Simulation summary

Calculations on ramsdellite titania (-1% isotropic strain within the (100) plane) with DFT-HSE06 yield a lattice parameter a of 9.507 Å, a b of 2.924 Å, a c of 4.844 Å, a calculated density of 3.939 g/cm³, an average nearest-neighbor distance ⟨d<sub>NN</sub>⟩ of 1.883 Å and a shortest bond length from O to its first coordination sphere of 1.878 Å. Experimentally, TiO2 (Pnma) has a = 9.459, b = 2.958, c = 4.902 Å (diffraction, on the paper's own axes). Experimentally, unstrained TiO2 (TiO2-R (ramsdellite), Pnma) has a density of 3.87 g/cm³.